Measurements on RbCaF3 (Pm-3m) find a volume of 17.56 Å³/atom (diffraction). PBE+D3 gives RbCaF3 (space group Pm-3m) a volume per atom of 17.9 Å³/atom.
Experiment gives Y2Ti2O7 (Fd-3m) a volume of 11.70 Å³/atom (293 K, diffraction). rev-vdW-DF2 gives pyrochlore Y2Ti2O7 (space group Fd-3m) a volume per atom of 11.7 Å³/atom.
HSE06 gives KB3O5 (space group P21/c) a volume per atom of 12.3 Å³/atom.
Experimentally, NdVO4 (I41/amd) has a volume of 14.39 Å³/atom (diffraction). r2SCAN+D4 gives NdVO4 (space group I41/amd) a volume per atom of 14.4 Å³/atom.